Simulation summary

[vdW-DF2] Zr4AuIn3 (space group P4/mmm, no. 123): volume = 23.2 Å³ per atom
[DFT (PBEsol)] TlLiMg3O4 (space group Cm, no. 8): volume = 12.6 Å³ per atom
[HSE06 hybrid DFT] MoSSe (space group Pnma, no. 62): volume = 17.1 Å³ per atom
[B3PW91] B2AsN (space group P-4m2, no. 115), under 4 GPa pressure: volume = 9.3 Å³ per atom
[r²SCAN-L] Lu2C (space group P-3m1, no. 164): volume = 20.8 Å³ per atom
[DFT (PBEsol)] TiZr2Si2 (space group P4/mbm): volume = 17.2 Å³ per atom
[DFT (PBEsol)] WAl (space group P4/nmm, no. 129): volume = 15.2 Å³ per atom
[DFT (PBEsol)] Sn4GeTe5 (space group I4, no. 79): volume = 30.2 Å³ per atom
[N12] Ag2CdSiO4 (space group I-42m, no. 121): volume = 14.0 Å³ per atom
[MACE-MPA-0 (machine-learned potential)] Ca3Al4Sn2 (space group P-62m, no. 189): volume = 24.0 Å³ per atom
[DFT-LDA] In3GaAlN5 (space group R3m, no. 160), biaxially strained by +3% in the (10-10) plane: volume = 13.8 Å³ per atom
[r2SCAN meta-GGA] Ca2RuN2 (space group I4/mmm, no. 139): volume = 16.1 Å³ per atom
[LDA+U] tetragonal zircon BVO: volume = 14.2 Å³ per atom; vs lab value: volume 14.63 Å³/atom (diffraction)
[DFT-LDA] V2Al (space group I4/mmm): volume = 13.5 Å³ per atom
[HSE06 hybrid DFT] Cd3Zn3SeTe5 (space group P3m1, no. 156): volume = 31.1 Å³ per atom
[PET-OMat-S (machine-learned potential)] Cs5AuCl4 (space group I4/mmm, no. 139): volume = 45.7 Å³ per atom